Simulation summary

DFT-PBEsol gives Ge5Si10C [P3m1] a volume of 19.7 Å³ per atom.
DFT-r2SCAN gives Mg3Al2SiO8 [Cm] ((010) biaxial strain, ε = +0.5%) a volume of 9.9 Å³ per atom.
DFT-HSE06 predicts that ilmenite-type ZnTiO3 [R-3] (-1% uniaxial strain along [0001]) has a volume of 10.3 Å³ per atom.
DFT-PBEsol gives CdZnTe2 [Amm2] a volume of 26.8 Å³ per atom.
MACE-MPA-0+D3(BJ) (machine-learned potential) gives CdBi2S4 [R-3m] (uniaxially strained by -1.5% along [1-100]) a volume of 24.0 Å³ per atom.
MACE-MPA-0 (machine-learned potential) gives RuCu2Al4 [Cmmm] a volume of 14.6 Å³ per atom.
DFT-r2SCAN gives Fe3Co3Ni4 [P3m1] a volume of 11.0 Å³ per atom.
DFT-PBEsol gives PtCu6Ge [P-6m2] a volume of 12.3 Å³ per atom.
Measurements on AgNCO (P21/m) find a volume of 14.89 Å³/atom (diffraction). SevenNet-l3i5+D3(BJ) (machine-learned potential) predicts that AgNCO [P21/m] has a volume of 14.4 Å³ per atom.
r2SCAN+D3(BJ)-ATM+SOC gives Cd4Sb2Te [I4/mmm] a volume of 32.2 Å³ per atom.
DFT-r2SCAN gives BaScAuTe3 [Cmcm] ((001) biaxial strain, ε = -2.4%) a volume of 29.7 Å³ per atom.
PET-OMat-S (machine-learned potential) gives Ir2NiSi2 [P3m1] a volume of 15.2 Å³ per atom.